Computed values

[HSE06+D3] claudetite II (arsenic trioxide) [P2₁/c, no. 14]: calculated lowest direct bandgap = 4.74 eV, crystal density = 4.13 g/cm³, E_hull (compound itself excluded from the hull) = -108 meV atom⁻¹ [lab value: band gap 4.0 eV (monoclinic), density 4020 kg/m³ (monoclinic (claudetite II))]
[G0W0@r2SCAN (with r2SCAN's spin-orbit coupling added)] zinc-blende ZnSe [F-43m]: calculated lowest direct energy gap at the G0W0 level including spin–orbit interaction = 2.65 eV, calculated energy of the minimum direct gap above Eg in G₀W₀ with SO coupling = 0.00 eV
[r²SCAN] PrMg₂PdPb [I4/mmm, no. 139] (remark: 4f moments left out): magnetic moment = 0.00 μB/atom
[GGA-PBE] cerium dialuminide [Fd-3m, no. 227]: magnetic moment = 0.30 μB/atom
[r2SCAN+D4] Bi2TeI [R-3m]: heat of formation = -0.30 eV per atom
[r²SCAN] YZrCo₄Sn₂ [P4/mmm, no. 123]: magnetic moment = 0.00 μB/atom
[r²SCAN] Ra₃Pr₂O₆ [R3, no. 146] (remark: 4f moments left out): magnetic moment = 0.00 μB/atom
[r2SCAN+rVV10] K₃Tl₂Bi₃ [Cmcm, no. 63]: atomic volume = 36.1 Å³/atom
[r²SCAN] KMn₃O₆ [Cmcm, no. 63]: energy change from FM to the most stable non-FM ordering = -39.3 meV per magnetic atom
[r2SCAN+U] vanadium dioxide [P-62c, no. 190]: atomic volume = 19.4 Å³/atom [lab value: VO2 (P21/c): volume 9.79 Å³/atom (diffraction)]
[HSE] AlSb₂Te₂Cl₄ [P-1, no. 2]: calculated E_gap = 1.18 eV
[r2SCAN+U+rVV10] vanadium monoxide [Pmmn, no. 59]: crystal density = 5.61 g/cm³ [lab value: VO (cubic, defect NaCl type, Fm-3m): density 5.76 g/cm³]
[r2SCAN+U] ZnNiO2 [P4/mmm]: heat of formation = -1.42 eV per atom
[r2SCAN+rVV10] antimony selenoiodide [P3m1, no. 156]: magnetic moment = 0.00 μB/atom
[r²SCAN] W₂CoOs₄Ir [Amm2, no. 38]: shear modulus μ = 221.6 GPa, Young's modulus = 556 GPa
[HSE] Li₂Tl₂GeTe₄ [Fmm2, no. 42]: calculated E_gap = 0.98 eV
[r2SCAN+rVV10] Cu2V3Cl8 [R-3m]: calculated E_gap = 2.32 eV
[r2SCAN+U] RbAgFeF6 [Pmmm]: magnetic moment = 0.00 μB/atom
[r²SCAN] BaCu₂O₃ [Cmmm, no. 65]: atomic volume = 14.9 Å³/atom
[r²SCAN] CsLiCoF₄ [F-43m, no. 216]: crystal density = 2.98 g/cm³, E_hull (compound itself excluded from the hull) = 118 meV atom⁻¹, E_coh per atom = 4.13 eV per atom
[r²SCAN] Cs₂KSi₂O₃(OH)₅ [Cm, no. 8]: crystal density = 3.05 g/cm³, E_coh per atom = 4.52 eV per atom
[r²SCAN] LiLaMnGe2 [I-4m2]: heat of formation = -0.66 eV per atom
[HSE] strontium titanate [R-3, no. 148]: calculated lowest direct bandgap = 5.44 eV [lab value: SrTiO3 (Pm-3m): smallest direct gap 3.85 eV (spectroscopic ellipsometry at room temperature)]
[r²SCAN] Mn2NiSi6 [Pmmm]: crystal density = 4.90 g/cm³, E_hull (compound itself excluded from the hull) = 49 meV atom⁻¹, E_coh per atom = 4.56 eV per atom, Fermi-level density of states = 0.21 per eV per atom